Relaxed structures from a DFT study of ZnO (P63mc) with Cd on 1.39% of the Zn sites (5.9×10²⁰ cm⁻³); periodic array of neutral dopants, at the undoped r2SCAN lattice

They can include metastable forms, forms that only their symmetry keeps from distorting, and reference structures, such as a clean host or a free molecule. Many lattices were held, and may come from another functional.

A doped cell (1 Cd, 72 O and 71 Zn atoms), relaxed in r2SCAN on the undoped crystal's lattice:
144
Lattice="-9.7064 -5.604 0 -9.7064 5.604 0 0 0 -15.6349" pbc="T T T"
Zn -14.56 -0.934 -15.626
Zn -8.089 -0.934 -15.626
O -12.94 -3.733 -13.656
O -9.708 -3.733 -13.656
O -6.475 -3.738 -13.658
O -14.56 -0.934 -13.65
O -11.324 -0.929 -13.658
O -8.089 -0.934 -13.65
O -4.855 -0.937 -13.656
O -12.946 1.868 -13.656
O -9.703 1.868 -13.656
O -6.467 1.866 -13.658
O -8.087 4.667 -13.656
O -1.618 -0.934 -13.472
Zn -8.094 -4.673 -13.028
Zn -11.324 -4.64 -12.986
Zn -12.94 -1.863 -13.027
Zn -9.709 -1.863 -13.027
Zn -6.474 -1.872 -13.027
Zn -3.262 -1.883 -12.986
Zn -14.565 0.933 -13.027
Zn -11.324 0.94 -13.028
Zn -8.083 0.933 -13.027
Zn -4.848 0.931 -13.028
Zn -9.68 3.721 -12.986
Zn -6.468 3.732 -13.027
O -8.089 -4.67 -11.05
O -12.942 -1.867 -11.051
O -9.706 -1.867 -11.051
O -6.472 -1.868 -11.051
O -14.56 0.933 -11.051
O -11.324 0.934 -11.05
O -8.088 0.933 -11.051
O -4.853 0.934 -11.05
O -6.47 3.736 -11.051
O -11.324 -4.655 -11.012
O -3.248 -1.875 -11.012
O -9.693 3.729 -11.012
Zn -12.951 -3.73 -10.409
Zn -9.698 -3.73 -10.409
Zn -6.47 -3.735 -10.427
Zn -17.785 -0.929 -10.409
Zn -14.56 -0.934 -10.426
Zn -11.324 -0.935 -10.427
Zn -8.089 -0.934 -10.426
Zn -4.863 -0.929 -10.409
Zn -1.618 -0.934 -10.428
Zn -12.943 1.857 -10.409
Zn -9.705 1.857 -10.409
Zn -6.472 1.869 -10.427
O -6.471 -3.736 -8.451
O -14.56 -0.934 -8.45
O -11.324 -0.934 -8.451
O -8.089 -0.934 -8.45
O -6.471 1.868 -8.451
O -12.943 -3.734 -8.435
O -9.705 -3.734 -8.435
O -17.792 -0.934 -8.435
O -4.856 -0.934 -8.435
O -1.618 -0.934 -8.441
O -12.943 1.866 -8.435
O -9.705 1.866 -8.435
Zn -8.085 -4.668 -7.82
Zn -12.941 -1.863 -7.82
Zn -9.707 -1.863 -7.82
Zn -6.475 -1.871 -7.82
Zn -3.233 -1.867 -7.817
Zn -14.565 0.932 -7.82
Zn -11.324 0.93 -7.82
Zn -8.084 0.932 -7.82
Zn -4.857 0.936 -7.82
Zn -1.618 0.931 -7.817
Zn -9.709 3.737 -7.817
Zn -6.467 3.733 -7.82
O -8.085 -4.668 -5.847
O -12.941 -1.862 -5.846
O -9.708 -1.862 -5.846
O -6.475 -1.872 -5.846
O -3.234 -1.867 -5.835
O -14.565 0.932 -5.846
O -11.324 0.929 -5.847
O -8.083 0.932 -5.846
O -4.857 0.936 -5.847
O -1.618 0.932 -5.835
O -9.708 3.737 -5.835
O -6.467 3.732 -5.846
Zn -12.949 -3.73 -5.23
Zn -9.7 -3.73 -5.23
Zn -6.471 -3.736 -5.211
Zn -17.787 -0.931 -5.23
Zn -14.56 -0.934 -5.216
Zn -11.324 -0.934 -5.211
Zn -8.089 -0.934 -5.216
Zn -4.861 -0.931 -5.23
Zn -1.618 -0.934 -5.203
Zn -12.943 1.859 -5.23
Zn -9.705 1.859 -5.23
Zn -6.471 1.868 -5.211
O -9.69 -3.726 -3.255
O -17.778 -0.925 -3.255
O -4.87 -0.925 -3.255
O -12.943 1.849 -3.255
O -9.706 1.849 -3.255
O -3.252 1.878 -3.255
O -6.47 -3.735 -3.236
O -14.56 -0.934 -3.243
O -11.324 -0.935 -3.236
O -8.089 -0.934 -3.243
O -1.618 -0.934 -3.21
O -6.472 1.869 -3.236
Zn -11.324 -4.638 -2.655
Zn -3.263 -1.884 -2.655
Zn -9.679 3.72 -2.655
Zn -8.088 -4.67 -2.61
Zn -16.173 -1.868 -2.612
Zn -12.944 -1.864 -2.612
Zn -9.704 -1.864 -2.612
Zn -6.476 -1.868 -2.612
Zn -14.562 0.93 -2.612
Zn -11.324 0.934 -2.61
Zn -8.086 0.93 -2.612
Zn -4.854 0.934 -2.61
O -11.324 -4.493 -0.695
O -3.389 -1.956 -0.695
O -9.553 3.648 -0.695
O -8.098 -4.676 -0.628
O -16.146 -1.882 -0.635
O -6.502 -1.882 -0.635
O -12.945 -1.834 -0.635
O -9.703 -1.834 -0.635
O -14.587 0.914 -0.635
O -11.324 0.945 -0.628
O -8.061 0.914 -0.635
O -4.844 0.928 -0.628
Zn -12.963 -3.692 -0.002
Zn -9.685 -3.692 -0.002
Zn -6.478 -3.74 -0.004
Zn -17.747 -0.937 -0.002
Zn -11.324 -0.926 -0.004
Zn -4.902 -0.937 -0.002
Cd -1.618 -0.934 -0.013
Zn -12.969 1.828 -0.002
Zn -9.679 1.828 -0.002
Zn -6.464 1.864 -0.004
